DFT results

r²SCAN+SOC gives a neutral Sb-on-Nb antisite (SbNb) (site 2 of 5) in TaNb12Sb3 (space group Pmmm) (32-atom simulation cell) (remark: doubtful: the average over energy may be far from the value at the Fermi level itself, and can even change the other way) a density of states N(E) averaged over approximately E_F ± 0.4 eV of 0.674 states/eV per atom.

DFT-r2SCAN predicts that Ta3In (space group P4/mmm) has a lattice parameter along the a axis of 3.431 Å, a c-axis length of 6.354 Å, a mass density of 14.60 g/cm3, an avg. NN distance r_NN of 2.869 Å and an average distance from Ta to its 8 nearest neighbors of 2.877 Å.

DFT-HSE06 predicts that the (100) surface of Nb8Au (space group I4/mmm) (d_slab = 19.3 Å) (remark: doubtful: it includes the strain energy of another functional's geometry) has a specific surface energy of 3.0 J/m^2.

DFT-HSE06 predicts that Cd at the K position (CdK) in perovskite KTaO3 (sublattice concentration 1/8) has a computed largest energy gap near the Fermi level of 3.613 eV and a computed gap between the highest occupied and lowest unoccupied levels of 0.000 eV. As measured, undoped KTaO3 (Pm-3m) has a band gap of 3.6 eV (powder, diffuse reflectance absorption spectroscopy).

rev-vdW-DF2 predicts that Np4O4IBr3 (space group I4mm) has a volume per atom of 21 Å³ per atom.

HISS+SOC gives a slab model of the (110) surface of InP (≈10 Å thick, P → Sb substitution at the outermost P sites) an ionisation energy of 4.8 eV.

DFT-HSE06 predicts that the (10-10) surface of ScHf2Rh4Zn (space group R-3m) (d_slab = 5.2 Å) has a work function φ of 3.7 eV.

DFT-PBEsol gives N at the Sb position (NSb) in InSb-I (sublattice concentration 1/16) a substitutional energy of 1.3 eV.

DFT-HSE06 predicts that the (10-10) surface of Y2RuIn3 (space group P63/mmc) (d_slab = 15.0 Å) (remark: doubtful: it includes the strain energy of another functional's geometry) has a specific surface energy of 1.1 J/m^2.

PET-MAD-S 1.6 (machine-learned potential) predicts that Hf3Ta3NbC7 (space group I4mm) has an E_form of -0.9 eV/atom.

DFT-PBEsol predicts that Pt at the Co position (PtCo) (site 2 of 6) in Co6Pd (space group P-3m1) (with 8.33% platinum) has a density of states N(E) averaged over approximately E_F ± 0.4 eV of 1.014 states/eV per atom, a spin polarisation near the Fermi level of -53.95 %, a net magnetic moment of the simulation cell (spin only) of 18.93 Bohr magnetons and a maximum site-projected spin moment of 1.918 Bohr magnetons.

DFT-r2SCAN gives the (100) surface of Rh3Cu (space group I4/mmm) (d_slab = 9.3 Å) a work function φ of 5.0 eV.

DFT-HSE06 gives SrAu2ZnSn (space group I-4m2) a density of states N(E) averaged over approximately E_F ± 0.2 eV of 0.416 states/eV per atom.

DFT-PBEsol gives the (010) surface of CoNi5Zn6 (space group Cmmm) (d_slab = 5.8 Å) a density of states N(E) averaged over approximately E_F ± 0.2 eV of 0.652 states/eV per atom.

r²SCAN0 predicts that K4BiSb3S4Se4 (space group Cm) (remark: doubtful: it includes the strain energy of another functional's geometry) has a mixing energy relative to KBiSSe and KSbSSe in the Cm structure of 7.429 meV/atom.

DFT-r2SCAN gives La3Pt4Ga4 (space group Immm) a volume per atom of 21 Å³ per atom.